Computed values

VBi2O5 [I4mm, No. 107]
functional: r²SCAN
net magnetic moment: 0.00 μB per atom

Pt2NiP6 [Pbca, No. 61]
functional: r²SCAN
density: 7.81 g/cm³
energy above competing phases: 26 meV/atom
cohesive energy: 4.69 eV/atom

Hf4CuAu3 [Pmm2], (100) surface
functional: PBEsol
surface energy: 1.76 J/m²

NiScEr [Pnma, No. 62], H at an interstitial site
functional: BEEF-vdW
remark: 4f moments left out
binding energy of one added H atom: 0.55 eV
volume that one added H atom takes up: 2.2 Å³
change of the cell's net moment with one H atom added: 0.00 μB

MgSrO2 [Pnma, No. 62]
functional: HSE06
calculated least direct gap: 5.25 eV

Zn3Ni4Ge [Im-3m, No. 229]
functional: r²SCAN
volume: 11.7 Å³ per atom

CuNaTe [P63/mmc, No. 194], (11-24) slab
functional: the study of adsorption in HSE06 (starting from r2SCAN's structures)
adsorption energy of CO by HSE06: -0.55 eV

brucite MgO2H2 [P-3m1, No. 164]
functional: r2SCAN+rVV10
hole self-trapping energy: 0.86 eV
depth of the self-trapped hole's level: 2.87 eV

LaHoSiO4Te [Pbcm]
functional: HSE06
remark: 4f levels left out
calculated least direct gap: 2.89 eV
calculated band gap with spin-orbit coupling: 2.80 eV

NaTaWSi4As2P6 [Pmma]
functional: r²SCAN
density: 4.62 g/cm³
energy above competing phases: 25 meV/atom
cohesive energy: 4.49 eV/atom

CuBa2P2 [C2/m, No. 12], (2 0 -1) slab
functional: r2SCAN+rVV10
work function: 2.16 eV

Hf2Sc2CaN5 [C2/m, No. 12], (1 0 1) slab
functional: r²SCAN
surface energy: 1.30 J/m²

WScN [P4/nmm, No. 129], (0 0 1) slab
functional: r²SCAN
surface energy: 1.80 J/m²

Zn2Sr2LiAs3 [P63/mmc, No. 194]
functional: r2SCAN+rVV10
binding energy of a hydrogen-like donor: 10.7 meV
orbital radius of a hydrogen-like donor: 33.4 Å
static permittivity that screens a point charge: 17.9

TcZr7Pb8O24 [R3, No. 146]
functional: HSEsol
net magnetic moment: 0.07 μB per atom

TaKN2 [I-42d, No. 122]
functional: HSE06
calculated band gap: 3.68 eV
lab value: TaKN2 (Pbca): band gap = 2.5 eV (powder, diffuse reflectance)

PdCd20Se21 [C2/m, No. 12]
functional: HSE06
net magnetic moment: 0.00 μB per atom

TaSe3 [P21/m], (10-2) surface
functional: r2SCAN+rVV10
work function: 5.42 eV

BeLa2O4 [Pnma, No. 62]
functional: HSE06
formation energy: -3.32 eV per atom

Pd7MgSi2 [I4/mmm, No. 139]
functional: r²SCAN
volume: 15.2 Å³ per atom

Os2Re3Ta4Lu [P4/mmm, No. 123]
functional: r²SCAN
volume: 16.6 Å³ per atom

α-InCuSe2
functional: r2SCAN+rVV10
elongation of the equilibrium shape: 1.18
flatness of the equilibrium shape: 1
share of the equilibrium shape on its main form of face: 42 %
mean surface energy of the equilibrium shape: 0.57 J/m²
formation energy of a 5 nm particle: -0.425 eV per atom
sphericity of the equilibrium shape: 0.93

Al2Zn2Ru3 [I4/mmm, No. 139], (0 0 1) slab
functional: r²SCAN
surface energy: 0.88 J/m²

LaAcN2 [Pmn21]
functional: r2SCAN+rVV10
formation energy: -1.47 eV per atom

Tl3SbSe4 [I-43m]
functional: HSE06 with spin-orbit coupling
excess of the least direct gap over the band gap by HSE06 with spin-orbit coupling: 0.17 eV
narrowing of HSE06's band gap by spin-orbit coupling: 0.07 eV

SrN2O6 [Pa-3, No. 205], (1 0 0) slab
functional: PBEsol
surface energy: 0.22 J/m²

Ta3Sr11O18 [P321, No. 150]
functional: r²SCAN
formation energy: -3.12 eV per atom

KCu3Ni3ScP8O28 [P2, No. 3]
functional: HSEsol
remark: the magnetic order is undecided
largest atomic moment: 1.74 μB
magnetisation: 0.02 T
lead of parallel spins over the best other order: -3 meV per magnetic atom

B-Nb2O5 [C2/c], (111) surface
functional: r²SCAN
surface energy: 0.78 J/m²

Pt7Ni3B [P3m1, No. 156]
functional: r²SCAN
remark: the magnetic order is undecided
net magnetic moment: 0.11 μB per atom

Ni5Co4Ge [Cmmm, No. 65]
functional: r²SCAN
density: 9.22 g/cm³
energy above competing phases: 38 meV/atom
cohesive energy: 4.65 eV/atom
states at Fermi level: 0.76 per eV per atom

YGd3O6 [R-3, No. 148]
functional: r²SCAN
largest atomic moment: 6.84 μB
magnetisation: 0.00 T
lead of parallel spins over the best other order: -4 meV per magnetic atom